First-principles data

Crystal	Space group	Case	Theory	Remark	Result	lab value
Ta2NbVO10	Amm2	titanium dopant on a tantalum site (Ti_Ta) (site 1 of 2), 1-in-4 replacement	r²SCAN	-	substitution energy 2.13 eV	-
TiCuAl4	I4/mmm	neutral Al-on-Cu antisite, 24-atom cell, from the pure elements	GGA-PBEsol	-	formation energy -0.59 eV	-
TaNb2WSe8	Pmm2	neutral W-on-Ta antisite, 48-atom cell	r2SCAN+D3(BJ)	-	density of states within about 0.4 eV of the Fermi level 0.459 states/eV per atom	-
HgGa2Po4	I-42m	(101)-oriented surface, film thickness 11.0 Å	PET-MAD-S 1.6 (machine-learned potential)	-	surface energy 0.36 J/m²	-
Ba4Pt8AsP3	C222	-	OFR2	-	density of states within about 0.4 eV of the Fermi level 0.370 states/eV per atom; energy of mixing from BaPt2P and BaPt2As in the I41/amd structure -3.795 meV/atom	-
PdHg	P2_13	(110)-oriented surface, film thickness 11.0 Å	MS-PBEl	-	density of states within about 0.2 eV of the Fermi level 0.365 states/eV per atom	-
K2VCl3F	Immm	(010)-oriented surface, film thickness 4.9 Å	r²SCAN	not the ground state	net magnetic moment 0.43 μB per atom	-
Ru2O5	C2/c	sulfur dopant on an oxygen site (S_O) (site 2 of 3), 1-in-20 replacement	r²SCAN	-	density of states within about 0.4 eV of the Fermi level 0.615 states/eV per atom	-
Ta4Nb2Si2C7P	P3m1	dopants far apart	PET-MAD-S 1.6 (machine-learned potential)	doubtful: the cells may differ in a second way, such as a distortion that only some of them made, so their differences needn't come from the stated change	interaction energy of the pair (negative for attraction) -1.184 eV	-
NbSiSb	P4/nmm	-	HSE06	-	computed band gap 0.00 eV	-
Zn5SSe2Te2	I-4m2	(100)-oriented surface, film thickness 4.1 Å	GGA-PBEsol	-	electron affinity 3.40 eV	-
Mg2HgSe3	Cc	Cd substituting for Hg, 1 in 6	HSE06	-	computed widest gap near the Fermi level 2.242 eV; computed gap between filled and empty levels 2.242 eV	-
YAuO2	P6_3/mmc	neutral yttrium vacancy defect (v_Y), 32-atom supercell	r²SCAN	-	computed widest gap near the Fermi level 2.932 eV; computed gap between filled and empty levels 0.000 eV	-
La8Ga6AlTl	Fmm2	-	GGA-PBEsol	-	formation energy -0.52 eV per atom	-
Sn6GeO8	P6_3mc	-	HSE06	-	computed widest gap near the Fermi level 2.623 eV; computed gap between filled and empty levels 2.623 eV	-
CdHg4S2Se3	Imm2	(100) surface, 6.4 Å film	BEEF-vdW	-	computed band gap 0.83 eV	-
D022 VPt3	I4/mmm	(100) surface, 7.7 Å film	vdW-DF-cx	doubtful: it includes the strain energy of another functional's geometry	surface energy 2.89 J/m²	-
Mg3Pd2AuGa3	P-62m	-	r²SCAN	doubtful	density of states within about 0.4 eV of the Fermi level 0.287 states/eV per atom	-
Sn4PtS10	C2/m	freestanding sheet, 2 ML	LDA	doubtful	mean electron effective mass 0.51 electron masses	-
In2PAs	P3m1	neutral indium vacancy defect (v_In), 36-atom supercell	WC	-	density of states within about 0.4 eV of the Fermi level 0.448 states/eV per atom	-
Cu2Bi2O2SSe	P4mm	freestanding sheet, 3 ML	HISS	-	computed band gap 0.00 eV	bulk BiCuOS0.5Se0.5 (alloy, P4/nmm): band gap = 0.89 eV (infrared diffuse reflectance)
Co4NiIn5	P4/mmm	(110)-oriented surface, film thickness 4.4 Å	HSE06	doubtful: it includes the strain energy of another functional's geometry	surface energy 0.53 J/m²	-
HfPd2Sn	-	(110)-oriented slab, approx. thickness 9 Å, Zr instead of the outermost Hf	GGA-PBEsol	-	work function 4.12 eV	-
LuPtSn	P-62m	(10-10)-oriented surface, film thickness 19.1 Å	HSE06	doubtful: it includes the strain energy of another functional's geometry	surface energy 1.45 J/m²	-
W2MoS4Se2	P-6m2	Bi substituting for Mo, 1 in 4	r2SCAN+D3(BJ)	-	substitution energy 6.49 eV	-
Al5Ga3As6Sb2	Cm	-	MACE-MPA-0 (machine-learned potential)	-	highest zone-centre vibration of the computed cell 330.4 cm⁻¹; energy of mixing from Ga4As3Sb and Al4As3Sb in the Pm structure 1.848 meV/atom	-
LuHOSe	P2_1/m	(100)-oriented surface, film thickness 15.2 Å	HSE06	-	computed band gap 3.24 eV	-
Mg3Y3Rh2Zn	P-62m	(10-10)-oriented surface, film thickness 6.4 Å	WC	doubtful	density of states within about 0.2 eV of the Fermi level 0.738 states/eV per atom	-
HfTaNbWC4	Cm	-	vdW-DF2	-	density of states within about 0.4 eV of the Fermi level 0.353 states/eV per atom; energy of mixing from HfNb2WC4 and HfTa2WC4 in the Cm structure -1.164 meV/atom	-
TaNi6Cu5	P2/m	(001)-oriented surface, film thickness 6.1 Å	r²SCAN	-	work function 4.77 eV	-
CaGa4	C2/m	(010) surface, 9.1 Å film	r²SCAN	-	work function 4.07 eV	-
CdMg2S2Se	Cm	-	GGA-PBEsol	-	mean electron effective mass 0.18 electron masses	-